First-principles data

## full-Heusler MnCo<sub>2</sub>Sn
r²SCAN+SOC results
net spin moment: 1.3 Bohr magnetons per atom
measured: saturation moment per atom = 1.258 μB (5 K, SQUID magnetometry)

## Co<sub>5</sub>Al<sub>4</sub>Ge (#123)
PBEsol results
net spin moment: 0.1 Bohr magnetons per atom

## sodium manganese(III) oxide (#2), on the lattice of AgMnO2
PBEsol+SOC results
net spin moment: 0.0 Bohr magnetons per atom

## TaMnIrNi (Pmmm)
vdW-DF-C09 results
net spin moment: 0.4 Bohr magnetons per atom

## full-Heusler ZrCo<sub>2</sub>Ga (#225), +2% biaxial strain in the (001) plane
LDA results
net spin moment: 0.1 Bohr magnetons per atom

## TiHf2VO8 (C222), +1% biaxial strain in the (100) plane
OFR2 results
net spin moment: 0.1 Bohr magnetons per atom

## Sr<sub>2</sub>MnNbO<sub>6</sub> (#87)
PBEsol results
net spin moment: 0.4 Bohr magnetons per atom

## ErSH (P-6m2)
HSE06 results
net spin moment: 1.0 Bohr magnetons per atom

## tetragonal Ca<sub>3</sub>Mn<sub>2</sub>O<sub>7</sub>
r2SCAN results
remark: not the ground state
net spin moment: 0.5 Bohr magnetons per atom

## U2Cu2In (P4/mbm)
LDA results
remark: not the ground state
net spin moment: 1.0 Bohr magnetons per atom

## FeAg<sub>3</sub>F<sub>7</sub> (#65), +1.8% shear strain between [100] and [001]
LAK results
net spin moment: 0.4 Bohr magnetons per atom

## Fe<sub>3</sub>CoNi<sub>4</sub> (#123)
N12 results
net spin moment: 1.4 Bohr magnetons per atom

## CrCo<sub>5</sub>Cu<sub>2</sub> (#139)
HSE06 results
remark: doubtful: the cell isn't fully relaxed
net spin moment: 1.7 Bohr magnetons per atom

## CrAg5 (Cmmm)
PBEsol results
net spin moment: 0.7 Bohr magnetons per atom

## Co<sub>7</sub>Ni<sub>2</sub>Cu (#156), -3.6% uniaxial strain along [0001], other dimensions held
r2SCAN results
net spin moment: 1.4 Bohr magnetons per atom

## YInMn2O7 (Imma)
HSEsol results
net spin moment: 0.5 Bohr magnetons per atom

## PrIrSi (#129)
PBEsol+SOC results
net spin moment: 0.7 Bohr magnetons per atom

## Fe<sub>3</sub>Pt<sub>2</sub>Ni (#12), at 3 GPa
PBEsol results
net spin moment: 1.6 Bohr magnetons per atom

## AgNaVF6 (F-43m)
LDA+U results
net spin moment: 0.1 Bohr magnetons per atom

## W<sub>2</sub>VTaS<sub>8</sub> (#44)
LDA results
net spin moment: 0.0 Bohr magnetons per atom

## C<sub>4</sub>H<sub>12</sub>CuN<sub>2</sub>O<sub>4</sub> (#14), at 2 GPa
r2SCAN results
net spin moment: 0.0 Bohr magnetons per atom

## NaLiVF<sub>6</sub> (#149)
vdW-DF-cx results
net spin moment: 0.1 Bohr magnetons per atom

## TiMoReS<sub>6</sub> (#156), at 4 GPa
r2SCAN results
net spin moment: 0.1 Bohr magnetons per atom

## L12 FePd3 (Pm-3m), -1.6% uniaxial strain along [110]
r2SCAN results
net spin moment: 1.1 Bohr magnetons per atom
measured: unstrained FePd3 (Pm-3m): saturation moment per atom = 1.147 μB (experimental moment per unit cell)

## Li<sub>7</sub>Mn<sub>5</sub>O<sub>12</sub> (#10), -3% biaxial strain in the (100) plane
PBEsol results
net spin moment: 0.5 Bohr magnetons per atom

## cesium trichlorovanadate(II) (#194)
PBEsol results
net spin moment: 0.5 Bohr magnetons per atom

## TiRhCoCu (#216)
PBEsol results
net spin moment: 0.1 Bohr magnetons per atom

## chromous oxide (#131), on the lattice of CuO
MS0 results
net spin moment: 1.6 Bohr magnetons per atom

## MnPdPtO<sub>6</sub> (#163), spins ferromagnetic
rev-vdW-DF2 results
net spin moment: 0.3 Bohr magnetons per atom

## CsTiI3 (P63/mmc), -1% biaxial strain in the (10-10) plane
PBEsol results
net spin moment: 0.3 Bohr magnetons per atom

## BaAg2IrF8 (P2/m)
HSE06 results
net spin moment: 0.1 Bohr magnetons per atom

## Ba3Tb2O5Cl2 (I4/mmm), +2.4% biaxial strain in the (110) plane, other dimensions held
HSEsol results
net spin moment: 1.0 Bohr magnetons per atom